Computed values

lithium borocarbide (LiBC) in P6<sub>3</sub>/mmc, uniaxial [1-100] strain of -0.5%; CHGNet 0.3.0 (machine-learned potential); cell volume per atom 7.8 Å^3/atom
ZrScN<sub>2</sub> in P4/mmm, (1,1) superlattice; PET-OMat-S (machine-learned potential); cell volume per atom 11.8 Å^3/atom
ordered InP<sub>0.75</sub>As<sub>0.25</sub> in R3m; PET-OMAD-S (machine-learned potential); cell volume per atom 26.1 Å^3/atom
hexagonal rhenium diboride, under 8 GPa; DFT (PBE); cell volume per atom 9.0 Å^3/atom; vs measured: ReB2 (P63/mmc) at ambient pressure: volume 9.08 Å³/atom (diffraction)
LaPd<sub>2</sub> in P6/mmm; PW91; cell volume per atom 22.9 Å^3/atom
quartz (silicon(IV) oxide) in P3<sub>1</sub>21; DFT (PBEsol); cell volume per atom 12.9 Å^3/atom; vs measured: volume 12.62 Å³/atom (diffraction)
ordered AlAs<sub>0.75</sub>P<sub>0.25</sub> in P-43m; r2SCAN meta-GGA; cell volume per atom 22.3 Å^3/atom
sodium antimony hexafluoride (NaSbF<sub>6</sub>) in Fm-3m, uniaxial [111] strain of +1.5%; r2SCAN meta-GGA; cell volume per atom 17.7 Å^3/atom; vs measured: unstrained NaSbF6 (Fm-3m): volume 17.13 Å³/atom (diffraction)